Simulation summary

Compound & Symmetry & System & measured & Theory & Remark & Highest-frequency Γ mode without LO–TO splitting [cm^-1] \\
\hline
ordered Cd0.25Zn0.75O & Amm2 & +1.5% (001) biaxial strain & - & GGA-PBE & without LO-TO splitting & 506 \\
Sc4AlGaN6 & C2/m & +2.4% biaxial strain in the (001) plane & - & r²SCAN & without LO-TO splitting & 650 \\
cubic Na3SbS4 & - & applied [001]–[110] shear of +2.25% & - & GGA-PBEsol & without LO-TO splitting & 372 \\
KTaO3 & Pm-3m & +3% uniaxial strain along [110] & unstrained KTaO3 (Pm-3m): highest zone-centre phonon = 546 cm⁻¹ (single crystal, 300 K, hyper-Raman scattering) & GGA-PBEsol & without LO-TO splitting & 533 \\
α-PbO2-type SnO2 & Pbcn & - & SnO2 (rutile, P42/mnm): highest zone-centre phonon = 777 cm⁻¹ (single crystal, B2g mode) & GGA-PBEsol & without LO-TO splitting & 713 \\
Mn2Fe5NiB4 & Pm & - & - & PET-OMat-S (machine-learned potential) & without LO-TO splitting & 552 \\
NbMo2 & I4/mmm & - & - & GGA-PBE & without LO-TO splitting & 255 \\
TaNb2CN2 & P-6m2 & - & - & GGA-PBEsol & without LO-TO splitting & 675 \\
Ag2PbSnSe4 & I-4 & - & - & PET-OMat-S (machine-learned potential) & without LO-TO splitting & 200 \\
W4Ti & R-3m & - & - & PET-OMAD-S (machine-learned potential) & without LO-TO splitting & 277 \\
ordered Ta0.5Nb0.5N & Imm2 & - & - & GGA-PBE & without LO-TO splitting & 581 \\
ordered BaS0.5Te0.5 & R-3m & +1.5% (0001) biaxial strain & - & GGA-PBEsol & without LO-TO splitting & 163 \\
ScSbO4 & I41/amd & - & - & GGA-PBEsol & without LO-TO splitting & 826 \\
TiO2 & P42/nmc & - & TiO2 (rutile, P42/mnm): highest zone-centre phonon = 826 cm⁻¹ (Raman) & SevenNet-l3i5 (machine-learned potential) & without LO-TO splitting & 620 \\
hexagonal-diamond Ge & - & -3% (0001) biaxial strain, out-of-plane dimension fixed & unstrained Ge (4-layer polytype, P63/mmc): highest zone-centre phonon = 299 cm⁻¹ (powder, Raman) & GFN1-xTB (tight binding) & without LO-TO splitting & 263 \\
rocksalt LiH & - & - & highest zone-centre phonon = 592.4 cm⁻¹ & MACE-MPA-0 (machine-learned potential) & without LO-TO splitting & 666 \\
rocksalt LiI & - & -2% (001) biaxial strain & LiI (Fm-3m): highest zone-centre phonon = 144 cm⁻¹ (film, far-infrared transmission) & GGA-PBEsol & without LO-TO splitting & 200 \\
Ni4TiSiO8 & F-43m & - & - & rigid-ion Morse (force field) & without LO-TO splitting & 881 \\
Pb2SSe & P3m1 & - & - & PET-OMAD-S (machine-learned potential) & without LO-TO splitting & 160 \\
WReSe4 & P-6m2 & - & - & optB88-vdW & without LO-TO splitting & 287 \\
SrAl4 & I4/mmm & +1.6% biaxial strain in the (100) plane & - & GGA-PBEsol & without LO-TO splitting & 354 \\
ordered W0.5Mo0.5SSe & - & 2D slab & - & PET-MAD-S 1.6+D3(BJ) (machine-learned potential) & without LO-TO splitting & 398 \\
BaSrNBr & R3m & - & - & PET-MAD-S 1.6 (machine-learned potential) & without LO-TO splitting & 356 \\
HfSn2SiO8 & Pmmm & - & - & GGA-PBEsol & without LO-TO splitting & 863 \\
LiCuIn2Se4 & I-4 & -2.4% biaxial strain in the (001) plane & - & GGA-PBE & without LO-TO splitting & 361 \\
HfTiO4 & I-4m2 & +2.4% biaxial strain in the (001) plane, other dimensions held & - & DFT-LDA & without LO-TO splitting & 629 \\
YTiAl2O6 & I-42m & - & - & MACE-MPA-0+D3(BJ) (machine-learned potential) & without LO-TO splitting & 834 \\
Na6NBi & P-6m2 & - & - & GGA-PBEsol & without LO-TO splitting & 285 \\
PbSnBr4 & P4/nmm & - & - & rVV10 & without LO-TO splitting & 158 \\
K2CuAs & Cmcm & -1.5% (001) biaxial strain & - & PET-OMAD-S (machine-learned potential) & without LO-TO splitting & 279 \\
dhcp Al & - & - & - & DFT-LDA & without LO-TO splitting & 321 \\
ordered Ba0.5Sr0.5TaO3 & Amm2 & - & - & MACE-MPA-0 (machine-learned potential) & without LO-TO splitting & 507 \\